crystal	space group	system	experiment	theory	remark	result
trigonal HgZn<sub>2</sub>Te<sub>3</sub> (mercury zinc telluride)	P3m1, no. 156	+1.2% shear strain between [1-100] and [11-20]	-	Stillinger-Weber (force field)	-	energy difference ΔE with respect to the unstrained lattice 0.281 meV atom⁻¹; σ<sub>shear</sub> 0.250 GPa
tetragonal Fr<sub>2</sub>CsH<sub>3</sub> (francium cesium hydride)	I4/mmm, no. 139	-	-	PBEsol	-	bulk modulus 10 GPa
rhombohedral BaPbI (barium lead iodide)	R-3m, no. 166	+2% uniaxial strain along [11-20]	-	rev-vdW-DF2	-	V/N 45.6 Å³/atom
rhombohedral Y<sub>2</sub>CaGeO<sub>6</sub>	R-3, no. 148	-	-	RS-DDH	-	calculated minimum direct band gap 7.010 eV
rhombohedral Zr<sub>2</sub>AlN (zirconium aluminum nitride)	R-3m, no. 166	-	-	LDA	doubtful: it includes the strain energy of another functional's geometry	heat of formation -1.39 eV per atom
tetragonal RbBrF	I4/mmm, no. 139	-	-	PBEsol	-	static dielectric constant κ 8.7
c-boron phosphide	-	+3% shear strain between [001] and [110]	BP (F-43m): smallest direct gap 4.25 eV (film, photo- and electroreflectance)	RS-DDH	-	calculated minimum direct band gap 3.757 eV
tetragonal NiZnAl<sub>4</sub> intermetallic	I4<sub>1</sub>/amd, no. 141	-	-	SevenNet-0 (machine-learned potential)	-	lowest zone-center optical phonon frequency (negative if imaginary) 101.7 cm⁻¹
tetragonal HfNbMn<sub>2</sub> intermetallic	P4/mmm, no. 123	-	-	BEEF-vdW	-	net magnetic moment μ 0.11 μ_B/atom
hexagonal LaFBr<sub>2</sub>	P6<sub>3</sub>/mmc, no. 194	-	-	rVV10	-	V/N 27.0 Å³/atom
TaPd	P4/nmm	-	-	LDA	without LO-TO splitting	highest Γ-point phonon frequency 199 cm⁻¹
rhombohedral Ge<sub>2</sub>Si<sub>3</sub>C<sub>2</sub>	R3m, no. 160	at 2 GPa	-	GFN1-xTB (tight binding)	-	V/N 16.1 Å³/atom
KPS	P21/m	-	-	LDA	-	heat of formation -0.77 eV per atom
rhombohedral ordered Sc<sub>0.5</sub>Ga<sub>0.5</sub>N	R3m, no. 160	-	-	optB88-vdW	-	V/N 13.1 Å³/atom
ScV2N	Cmmm	-	-	LDA	-	heat of formation -0.95 eV per atom
cubic MnPd<sub>2</sub>Pb intermetallic	Fm-3m, no. 225	-	-	PBEsol	-	lowest zone-center optical phonon frequency (negative if imaginary) 96.78 cm⁻¹